First-principles data

formula; symmetry; system; functional; remark; result; experimental value
intermetallic WNi4Al; F-43m, no. 216; -; vdW-DF-cx; doubtful; magnetic moment per atom 0.1 μ_B/atom; -
intermetallic InSnBi; Pnma, no. 62; -; OFR2; doubtful: it includes the strain energy of another functional's geometry; E_form 0.1 eV atom⁻¹; -
rhombohedral graphite (C); -; +1% uniaxial strain along [11-20]; r2SCAN+rVV10; -; cell volume per atom 9 Å3/atom; unstrained C (R-3m): volume 8.74 Å³/atom (diffraction)
ZnAg2SiSSe3; Cm, no. 8; -; MACE-MPA-0 (machine-learned potential); -; cell volume per atom 24 Å3/atom; -
hafnium zirconium tin sulfide (Hf2ZrSnS8); P1, no. 1; P1 order; r2SCAN+D3(BJ); -; "hole effective mass mh* harmonically averaged over directions 0.819 m_e; total-energy difference E − E(ordered C2/m) 1.172 meV atom⁻¹"; -
HfWSe4; P2/m; -; r2SCAN+rVV10; -; incompressibility 40 GPa; -
aluminum telluride (Al2Te3); I41md, no. 109; -; WC; -; cell volume per atom 35 Å3/atom; -
Fr2TeCl6; Fm-3m, no. 225; +2.4% biaxial strain in the (110) plane; PBEsol; -; "median energy of optical transitions 6.466 eV; strain-induced change in total energy 1.856 meV atom⁻¹; direction-averaged in-plane stress σip (positive for tension) 0.452 GPa"; -
lithium aluminum oxide (LiAlO2); P63/mmc, no. 194; at 4 GPa; PBEsol; -; cell volume per atom 10 Å3/atom; LiAlO2 (P41212) at ambient pressure: volume 10.43 Å³/atom (345 K, diffraction)
Ga5P2AsSb2; I-4m2, no. 119; -; PBEsol; doubtful: the gap is so narrow that the bands may be inverted; conduction-band effective mass 0.03 m_e; -
1T-NbSe2; -; -1.2% uniaxial strain along [11-20]; r2SCAN+rVV10; -; cell volume per atom 22 Å3/atom; unstrained NbSe2 (P-6m2): volume 21.56 Å³/atom (diffraction)
OsO4; I-42m; at 1 GPa; r2SCAN+D3(BJ); doubtful; hole effective mass mh* harmonically averaged over directions 4.042 m_e; -
strontium tin antimonide (Sr2SnSb2); Cmc21, no. 36; -; PBEsol; -; "density 5.340 g/cm^3; mean nearest-neighbor separation 3.061 Å; lattice parameter a 4.512 Å; lattice parameter b 21.22 Å; length of lattice vector c 6.982 Å; avg. NN distance at the Sn site (4 neighbors) 3.024 Å"; -
full-Heusler AlFe2V; -; -1% biaxial strain in the (001) plane; r²SCAN; -; lowest optical-branch frequency at the BZ center (negative for an imaginary mode) 257.2 1/cm; -
intermetallic Ru7Co; Fm-3m, no. 225; -; HSE06; -; D(E) averaged from about 0.2 eV below to about 0.2 eV above EF 0.785 states/eV per atom; -
HfMoSi3C5; P3m1; -; PBEsol; -; E_form 0.0 eV atom⁻¹; -
intermetallic Ag4In; R-3m, no. 166; -; r²SCAN; -; D(E) averaged from about 0.2 eV below to about 0.2 eV above EF 0.268 states/eV per atom; -
magnesium gallium nitride (Mg3GaN3); P63/mmc, no. 194; -; PBEsol; -; "Hill shear modulus 29.44 GPa; Young's modulus (Voigt–Reuss–Hill average) 80.23 GPa; C11 142.5 GPa; C12 79.97 GPa; C13 51.65 GPa"; -
orthorhombic AlKO2; -; -1.6% biaxial strain in the (001) plane; HLE16; doubtful; hole effective mass mh* harmonically averaged over directions 4.833 m_e; -
Tl2Cu2ZrSe4; C2/m; -; HSE06; -; calculated E_gap 0.8 eV; -
strontium palladium bismuth oxide (SrPdBi2O6); R3, no. 146; -; DD-PBE0; -; calculated E_gap 1.9 eV; -
zirconium tin oxide (ZrSn2O6); P-31m, no. 162; -; HSE06; -; calculated minimum direct band gap 4.968 eV; -
V2Zr2C3N; R-3m, no. 166; -; r²SCAN; -; incompressibility 265 GPa; -
yttrium chromium oxide (Y3Cr5O12); Ia-3d, no. 230; -; r²SCAN; -; E_form -2.8 eV atom⁻¹; -
CsCl-type AlPd; -; +0.8% biaxial strain in the (001) plane; r²SCAN; -; calculated E_gap 0.0 eV; -
intermetallic Pt3Au7; Amm2, no. 38; -; PET-OMat-S (machine-learned potential); -; "Hill shear modulus 20.54 GPa; Young's modulus (Voigt–Reuss–Hill average) 59.12 GPa; VRH Poisson's ratio 0.439; aggregate compressional wave velocity VP 3.151 km s⁻¹; polycrystalline transverse sound velocity 1.040 km s⁻¹; ΘD (elastic) 136.6 K"; -
intermetallic Ta6InSn; Pm-3, no. 200; -; r²SCAN; -; "density 14.69 g/cm^3; mean nearest-neighbor separation 2.726 Å; lattice parameter a 5.303 Å; avg. NN distance at the Ta site (14 neighbors) 3.081 Å"; -
niobium platinum germanide (NbPtGe); Pnma, no. 62; -; PBEsol; -; ΘD (elastic) 303.3 K; -
In3Ga2Sb2As3; Cm; -; MACE-MPA-0 (machine-learned potential); -; lowest optical-branch frequency at the BZ center (negative for an imaginary mode) 42.93 1/cm; -
hafnium oxide (HfO3); Cmcm, no. 63; +1% biaxial strain in the (010) plane; LDA; -; conduction-band effective mass 1.01 m_e; -
Y4CuSeS2; P2/m; -; r²SCAN; -; D(E) averaged from about 0.2 eV below to about 0.2 eV above EF 0.550 states/eV per atom; -
CoRuAg14; Cmmm; -; r²SCAN; -; "D(E) averaged from about 0.4 eV below to about 0.4 eV above EF 0.413 states/eV per atom; electron spin polarization in an energy window around EF -29.06 %; highest spin magnetic moment among all atomic sites 1.977 μ_B"; -